With vdW-DF-cx, we obtain for ZnCN2 in R-3m a wavenumber of the lowest-lying optical phonon at the Brillouin zone centre (negative if imaginary) of 199.9 1/cm.

With r²SCAN, we obtain for cubic Rb2CaMgF6 in No. 225 (remark: without LO-TO splitting) a highest phonon wavenumber at q = 0 (without LO–TO splitting) of 479 1/cm.

With HISS, we obtain for rhombohedral NaFe2IO6 in No. 146 a cell volume per atom of 12.0 A^3/atom.

With PET-OMat-S (machine-learned potential), we obtain for tetragonal InGa2P3 in No. 119 (biaxial ε∥ = +1.2%, (001) plane) a strain energy per atom of 2.102 meV/atom and a direction-averaged in-plane stress σip (positive for tension) of 1.223 GPa.

Calculations on tetragonal ZrHfGe2Sb2 in No. 99 with rSCAN yield a calculated band-gap energy of 0.00 eV.

Calculations on tetragonal NbMoIr2Al4 in No. 115 with PBEsol yield a B0 of 153 GPa.

Calculations on hexagonal Ca3ZnAl3Cd2 in No. 189 with PBEsol yield a cell volume per atom of 22.3 A^3/atom.

Calculations on MgCdHgSe3 in Cm with r²SCAN yield an average of the 4 shortest interatomic distances from the Se site of 2.636 Å.

With TASK, we obtain for Mg5Zn2O7 in I4/mmm (at 10 GPa) a calculated band-gap energy of 4.59 eV.

With PBEsol, we obtain for monoclinic Li2CuGaF6 in No. 12 a CBM effective mass of 0.85 m_0.

With r²SCAN, we obtain for monoclinic NiCu2Ag2 in No. 8 an E_form of 0.19 eV/atom.

Calculations on trigonal Nb2W2RuC5 in No. 156 with WC yield a D(E) averaged from about 0.2 eV below to about 0.2 eV above EF of 0.362 states/eV per atom.

Calculations on AlB7P8 in P3m1 with PBEsol yield an empirical-model Hv of 19.16 GPa, a longitudinal wave velocity of the polycrystalline aggregate of 10.52 km/s, an aggregate shear-wave velocity VS of 6.626 km/s and a Debye temperature from elastic wave velocities of 933.5 K.

Calculations on orthorhombic CdZnHg2STe3 in No. 38 (biaxial ε∥ = -0.8%, (001) plane) with r²SCAN yield a wavenumber of the lowest-lying optical phonon at the Brillouin zone centre (negative if imaginary) of 19.20 1/cm.

Experiment gives SiO2 (amorphous) an electronic permittivity of 2.098 (extrapolated from visible refractive index, refractive index dispersion). Experiment gives SiO2 (amorphous, silica glass) a refractive index of 1.459 (fibre). Calculations on monoclinic silicon dioxide (SiO2) in No. 5 with r2SCAN+D4 yield a mean clamped-ion dielectric constant of 1.976 and a zero-frequency electronic refractive index (directional average) of 1.406.

Calculations on tetragonal MoIrPt in No. 107 with r²SCAN (remark: doubtful) yield an electron-phonon resistivity at 300 K of 13.2 μΩ·cm.

With r²SCAN, we obtain for hexagonal Hf4ZnAlN2 in No. 187 a lattice parameter along the a axis of 3.203 Å, a unit cell dimension c of 14.01 Å, a mass density of 11.13 g cm⁻³ and an average distance from each atom to its closest neighbor of 2.401 Å.

Calculations on cubic ZrIr2Zn in No. 225 with rSCAN yield a D(E) averaged from about 0.2 eV below to about 0.2 eV above EF of 0.108 states/eV per atom.

Calculations on tetragonal TaPt in No. 123 with MS0 yield a cell volume per atom of 15.7 A^3/atom.

Experiment gives CaO2 (I4/mmm) a formation enthalpy of -661 kJ/mol, or -2.28 eV/atom (298 K). Calculations on monoclinic calcium peroxide (CaO2) in No. 15 with PBEsol yield an E_form of -2.06 eV/atom.

Calculations on trigonal InBNP in No. 156 (at a pressure of 2.5 GPa) with LAK yield a cell volume per atom of 14.1 A^3/atom.

With PBEsol, we obtain for tetragonal AlGa2PAs2 in No. 119 (remark: doubtful) a mean clamped-ion dielectric constant of 11.19 and a zero-frequency electronic refractive index (directional average) of 3.345.

Measurements on Mg2Si (Fm-3m) find a formation enthalpy of -67 kJ/mol, or -0.23 eV/atom. Calculations on hexagonal magnesium silicide (Mg2Si) in No. 189 with r²SCAN yield an E_form of -0.11 eV/atom.

Calculations on tetragonal K2Ba2BiSb in No. 115 with PBE0 yield a calculated Eg^dir of 2.071 eV.